DFT results

Calculations on Mg3PdGa2Al3 [#189] with DFT (PBEsol) yield a formation energy of -0.3 eV/atom.
With HSE06 hybrid DFT, we obtain for Ir2PtNiAl4 [P4mm] (remark: doubtful: it includes the strain energy of another functional's geometry) a formation energy of -1.0 eV/atom.
Calculations on ScSbTe3 [Pnma] with WC (remark: doubtful: it includes the strain energy of another functional's geometry) yield a formation energy of -0.6 eV/atom.
With rev-vdW-DF2, we obtain for Sb2SSeTe [#11] a formation energy of -0.2 eV/atom.
With SOGGA, we obtain for TaV2Ni [Ama2] a formation energy of -0.1 eV/atom.
Calculations on Au4Cu5Zn [#12] with GAM (remark: doubtful: it includes the strain energy of another functional's geometry) yield a formation energy of 0.0 eV/atom.
Calculations on Cs2RbKCd4P4 [C2/m] with AM05 (remark: doubtful: it includes the strain energy of another functional's geometry) yield a formation energy of -0.4 eV/atom.
Calculations on Al2B3P4As [#160] with DFT (PBEsol) yield a formation energy of -0.2 eV/atom.
With WC, we obtain for Zr4InC2S [#187] (remark: doubtful: it includes the strain energy of another functional's geometry) a formation energy of -1.2 eV/atom.
Calculations on ordered Cd0.25Zn0.75Se0.5Te0.5 [#156] with vdW-DF3-opt1 yield a formation energy of -0.5 eV/atom.
Calculations on Hf10Ga6N [#162] with BEEF-vdW (remark: doubtful: it includes the strain energy of another functional's geometry) yield a formation energy of -0.6 eV/atom.
Calculations on RbAu3Se2 [#164] with MS2 (remark: doubtful: it includes the strain energy of another functional's geometry) yield a formation energy of -0.3 eV/atom.
Calculations on SrRuAlO6 [#149] with r2SCAN meta-GGA yield a formation energy of -2.0 eV/atom.
Calculations on TaRuSi [#11] with HSE06 hybrid DFT (remark: doubtful: it includes the strain energy of another functional's geometry) yield a formation energy of -0.8 eV/atom.
Calculations on Zr2NbIn [#123] with PET-OMAD-S (machine-learned potential) yield a formation energy of -0.2 eV/atom.
Calculations on Sc3AsS [#11] with r2SCAN meta-GGA yield a formation energy of -1.5 eV/atom.
With DFT (PBEsol), we obtain for barium peroxide (BaO2) [#64] a formation energy of -1.9 eV/atom. In experiments on BaO2 (tetragonal, I4/mmm), the formation enthalpy is -630 kJ/mol (298 K).
Calculations on spinel cadmium aluminate with SCAN+rVV10 yield a formation energy of -2.8 eV/atom. As measured, it has a formation enthalpy of -1917 kJ/mol (298 K, Kubaschewski's thermochemical tables).
Calculations on stibnite antimony sulfide [#62] with PET-OMAD-S (machine-learned potential) (remark: doubtful: it includes the strain energy of another functional's geometry) yield a formation energy of -0.3 eV/atom. As measured, it has a formation enthalpy of -36 kcal/mol (298 K).
Calculations on a sheet of MnSnSe4 [#10] (layer count 1) with PET-OMat-S (machine-learned potential) (remark: doubtful: it includes the strain energy of another functional's geometry) yield a formation energy of -0.4 eV/atom.
With PET-OMat-S (machine-learned potential), we obtain for HfNi8 [I4/mmm] a formation energy of -0.2 eV/atom.
Calculations on ordered AlP0.5As0.25Sb0.25 [#156] with BEEF-vdW (remark: doubtful: it includes the strain energy of another functional's geometry) yield a formation energy of -0.4 eV/atom.
With PET-OMAD-S+D3(BJ) (machine-learned potential), we obtain for SrAl2S2Se2 [#66] a formation energy of -1.4 eV/atom.
With HSE06+D3(BJ), we obtain for FeRhSe2 [P-4m2] (remark: doubtful: it includes the strain energy of another functional's geometry) a formation energy of 0.1 eV/atom.
Calculations on Cu2SiS3 [Cmc21] with DFT (PBEsol) yield a formation energy of -0.5 eV/atom.
With OFR2, we obtain for Ca2Rh [I4/mcm] (remark: doubtful: it includes the strain energy of another functional's geometry) a formation energy of -0.3 eV/atom.
Calculations on Na2Li2ZrS3O [#8] with r2SCAN meta-GGA yield a formation energy of -1.9 eV/atom.
Calculations on ordered Na0.75Li0.25BC [#187] with RPA@r2SCAN yield a formation energy of -0.2 eV/atom.
With SOGGA, we obtain for Ni5PdGe3 [#38] a formation energy of -0.4 eV/atom.
With r2SCAN-L, we obtain for ScPd2Pb [Fm-3m] a formation energy of -0.6 eV/atom.
With HSE06 hybrid DFT, we obtain for Au12InSi [#148] (remark: doubtful: it includes the strain energy of another functional's geometry) a formation energy of 0.0 eV/atom.
Calculations on Hf2PtNiSi2 [R3m] with DFT (PBEsol) yield a formation energy of -0.9 eV/atom.